fcc Cu, under 16 GPa pressure; PET-OMat-S (machine-learned potential); atomic volume 11 Å3/atom [observed: Cu (Fm-3m) at ambient pressure: volume 11.81 Å³/atom (diffraction)]
ZrSnSe4 (space group P-4m2), at 3 GPa; DFT (PBE); atomic volume 25 Å3/atom
CuAl (space group Pm-3m); RPBE; atomic volume 14 Å3/atom [observed: CuAl (C2/m): volume 14.03 Å³/atom (diffraction)]
SnSi6C7 (space group R3m), at 4 GPa; PET-OMat-S (machine-learned potential); atomic volume 11 Å3/atom
Na$_{2}$MnGeS$_{4}$ (space group I-42m); DFT (PBEsol); atomic volume 20 Å3/atom
Ta$_{2}$NbSi$_{6}$ (space group C222); DFT (PBE); atomic volume 15 Å3/atom
Janus SnSSe, uniaxially strained by +3.6% along [11-20]; r2SCAN+D3(BJ); atomic volume 25 Å3/atom
MgCdSSe (space group Pmm2), uniaxially strained by -0.5% along [010]; CHGNet 0.3.0 (machine-learned potential); atomic volume 27 Å3/atom
Al$_{2}$PSb (space group P3m1); PET-OMAD-S (machine-learned potential); atomic volume 24 Å3/atom
WMo (space group Cmmm), +1% biaxial strain in the (100) plane; DFT (PBEsol); atomic volume 16 Å3/atom
Ta3NbC4 (space group Pm-3m), +0.8% biaxial strain in the (001) plane; DFT (PBE); atomic volume 11 Å3/atom
hexagonal close-packed Rh, under 6 GPa pressure; DFT-LDA; atomic volume 13 Å3/atom [observed: Rh (Fm-3m) at ambient pressure: volume 13.75 Å³/atom (diffraction)]